Calculated properties

platinum, uniaxial [001] strain of -3.6%
functional: PET-MAD-S 1.6 (machine-learned potential)
volume: 15.4 Å³ per atom
lab value: unstrained Pt (Fm-3m): volume = 15.08 Å³/atom (diffraction)

Pd<sub>2</sub>AgCu<sub>3</sub> (#139), I4/mmm configuration, 67% heteroatomic pairs
functional: r²SCAN
volume: 13.5 Å³ per atom

MgMo<sub>5</sub>Te<sub>8</sub> (#216)
functional: vdW-DF3-opt1
volume: 26.6 Å³ per atom

lead(IV) sulfide (#186)
functional: r2SCAN+rVV10
volume: 24.2 Å³ per atom

Sr<sub>2</sub>SnS<sub>3</sub> (#15)
functional: GGA-PBEsol
volume: 25.9 Å³ per atom

PbSrSTe (#160)
functional: GGA-PBEsol
volume: 30.4 Å³ per atom

ordered Mg<sub>0.25</sub>Cd<sub>0.25</sub>Zn<sub>0.5</sub>O (#156)
functional: GGA-PBEsol
volume: 12.9 Å³ per atom

CoAgCu<sub>6</sub> (#25)
functional: PET-OMat-S (machine-learned potential)
volume: 12.5 Å³ per atom

NaBaCdSb (#216)
functional: PET-OMat-S+D3(BJ) (machine-learned potential)
volume: 31.8 Å³ per atom

ordered Hf<sub>0.5</sub>Zr<sub>0.5</sub>B<sub>2</sub> (#191), (10-10) biaxial strain, ε = -3%
functional: PET-OMat-S (machine-learned potential)
volume: 9.6 Å³ per atom

K<sub>5</sub>AuBi<sub>2</sub> (#166)
functional: GGA-PBEsol
volume: 37.7 Å³ per atom

BiK2RbCs3As (P3m1, no. 156)
functional: MACE-MPA-0 (machine-learned potential)
volume: 49.0 Å³ per atom